Computed values

Compound & Symmetry & Case & observed & Functional & Remark & Result \\
\hline
Nb$_{3}$VPt$_{4}$Si$_{4}$ (niobium vanadium platinum silicide) & Pm & - & - & r2SCAN & - & density of states within about 0.4 eV of the Fermi energy 0.530 states/eV per atom; spin polarisation of the electronic states near the Fermi level 11.27 %; largest local spin magnetic moment μ$_{spin}$ 1.845 μ_B \\
TaNbPt intermetallic & Fmmm & - & - & PBEsol & - & formation energy -0.42 eV atom⁻¹ \\
3R graphite (C) & - & +0.75% [11-20] uniaxial strain & unstrained C (R-3m): volume = 8.74 Å³/atom (diffraction) & optB88-vdW & - & mean atomic volume 8.8 A^3/atom \\
PtCuPTe$_{2}$ & Cmc2$_{1}$ & - & - & MACE-MPA-0 (machine-learned potential) & - & formation energy -0.24 eV atom⁻¹ \\
InAl$_{4}$N$_{2}$P$_{3}$ & R3m & - & - & vdW-DF-cx & doubtful: it includes the strain energy of another functional's geometry & formation energy -0.56 eV atom⁻¹ \\
In2Ga2Te3S & Cm & - & - & PBEsol & doubtful: the cells may differ in a second way, such as a distortion that only some of them made, so their differences needn't come from the stated change & mean atomic volume 27.1 A^3/atom \\
vacancy-ordered double perovskite K$_{2}$SnI$_{6}$ & Fm-3m & - & - & HSE03 & - & calculated bandgap 0.61 eV \\
C$_{6}$H$_{16}$Al$_{2}$Cl$_{4}$N$_{2}$ & P-1 & [010] axis strained by +1%, remaining dimensions unchanged & - & HSE06+BSE & - & binding energy of the lowest zero-momentum exciton 1.725 eV; E$_{X}$ (lowest bright state) 5.788 eV; refractive index n at 589 nm with electron-hole interaction 1.689 \\
LiSeAsO & Cm & - & - & LDA & - & CBM effective mass 0.16 m₀ \\
alpha-quartz SiO$_{2}$ & - & - & band gap = 9.0 eV (quartz, approximate) & GW (G₀W₀@PBEsol) & - & calculated bandgap 8.83 eV \\
Ru$_{2}$Mn intermetallic & P-3m1 & keeping the Fe$_{2}$Mn lattice & - & LDA & - & density of states within about 0.2 eV of the Fermi energy 1.329 states/eV per atom; ⟨v$_{F}$⟩ 3.367 10⁵ m/s; spin polarisation of the electronic states near the Fermi level 36.43 %; largest local spin magnetic moment μ$_{spin}$ 0.954 μ_B; MAE per atom (> 0 for easy axis) -0.026 meV/atom; magnetocrystalline anisotropy energy per unit volume (positive values favor an easy axis) -0.402 MJ/m³ \\
fcc Ar & Fm-3m & - & electron mass = 0.5 m_e (solid, from Wannier series of Xe impurity, impurity exciton spectra) & LDA & - & CBM effective mass 0.50 m₀ \\
Bi2SSe2 & R3m & - & - & r²SCAN+D3(BJ) & - & mean atomic volume 28.0 A^3/atom \\
Ni2CoAl3 & Cmmm & - & - & PBEsol & - & density of states within about 0.2 eV of the Fermi energy 0.581 states/eV per atom \\
Cs$_{2}$KMoF$_{6}$ (cesium potassium molybdenum fluoride) & Fm-3m & - & - & LDA & - & magnetic moment 0.30 μ_B/atom \\
FeMnSe$_{3}$ (iron manganese selenide) & Cmc2$_{1}$ & - & - & SevenNet-l3i5 (machine-learned potential) & - & wavenumber of the lowest-lying optical phonon at the Brillouin zone centre (negative if imaginary) 83.83 cm-1 \\
Al$_{5}$NPAs$_{3}$ & R3m & - & - & PBEsol & - & mean atomic volume 19.7 A^3/atom \\
HfV$_{2}$N$_{3}$ (hafnium vanadium nitride) & P2$_{1}$/m & - & - & HSEsol & - & density of states within about 0.4 eV of the Fermi energy 0.124 states/eV per atom \\
LaYSn$_{2}$Sb$_{2}$O$_{12}$ & P31m & (0001)-plane biaxial strain: +2.25%, cell clamped out of plane & - & PBEsol & - & CBM effective mass 0.47 m₀ \\
PbTeWO$_{6}$ & P3 & - & - & PBEsol & doubtful: two programs disagree under PBEsol & CBM effective mass 1.28 m₀ \\
HfTiNb2Si8 & P2 & - & - & rev-vdW-DF2 & - & mean atomic volume 15.0 A^3/atom \\
WCrNi intermetallic & Imma & (010) plane strained biaxially by -2% & - & r2SCAN & - & density of states within about 0.2 eV of the Fermi energy 1.066 states/eV per atom; average in-plane stress (tensile positive) -9.112 GPa \\
SrLaZn$_{2}$Si$_{2}$ (strontium lanthanum zinc silicide) & P-3m1 & (0001) plane strained biaxially by +2.25% & - & PBEsol & - & density of states within about 0.2 eV of the Fermi energy 0.424 states/eV per atom; strain energy per atom 10.20 meV/atom; average in-plane stress (tensile positive) 3.196 GPa \\
Al$_{6}$Se$_{5}$S & P3m1 & (0001) plane strained biaxially by -3% & - & LDA & - & CBM effective mass 0.53 m₀ \\
TiCr$_{2}$AlC$_{2}$ (titanium chromium aluminum carbide) & P6$_{3}$/mmc & - & - & PBEsol+DMFT & - & max. long-lived d moment (PM state) 0.560 μ_B; max. instantaneous d moment 1.982 μ_B; quasiparticle mass renormalization 1.532 \\
CsLaCdTe$_{3}$ (cesium lanthanum cadmium telluride) & Cmcm & - & volume = 39.28 Å³/atom (293 K, diffraction) & PET-OMat-S (machine-learned potential) & - & mean atomic volume 42.0 A^3/atom \\
PdCu intermetallic & R-3m & pressurized to 9 GPa & PdCu (Pm-3m) at ambient pressure: volume = 13.34 Å³/atom (diffraction) & LDA & - & mean atomic volume 12.2 A^3/atom \\
MgCd3Se3Te & Pmm2 & on the lattice of MgPb3Se3Te & - & PBEsol & doubtful: a control may not isolate what it is meant to, or may not be quite as described & power reflection coefficient at 589 nm 38.71 %; index of refraction n for 589 nm light 3.939; imaginary part of the refractive index at 589 nm 1.146; index of refraction n for 193 nm light 1.802; imaginary part of the refractive index at 193 nm 1.858 \\
Co$_{2}$NiAgAl$_{4}$ intermetallic & Pmm2 & - & - & PBEsol & - & density 6.507 g/cc; mean NN distance 2.467 Å; lattice parameter a 2.876 Å; length of lattice vector b 4.169 Å; length of lattice vector c 8.350 Å; average nearest-neighbor distance at the 14-coordinate Ag site 2.752 Å \\
C$_{22}$H$_{15}$I$_{2}$O$_{6}$P & P1 & - & - & SevenNet-0+D3(BJ) (machine-learned potential) & - & wavenumber of the lowest-lying optical phonon at the Brillouin zone centre (negative if imaginary) 24.25 cm-1 \\
HgAlBr4 & P-1 & - & - & r²SCAN+D3(BJ) & - & formation energy -1.21 eV atom⁻¹ \\
Zn$_{3}$SnS$_{4}$ (zinc tin sulfide) & Pm-3m & - & - & PBEsol & - & density of states within about 0.2 eV of the Fermi energy 0.180 states/eV per atom; Hill shear modulus 39.93 GPa; aggregate Young's modulus Y (VRH) 103.5 GPa; C$_{11}$ 146.0 GPa; C$_{12}$ 53.79 GPa; C$_{44}$ 36.26 GPa \\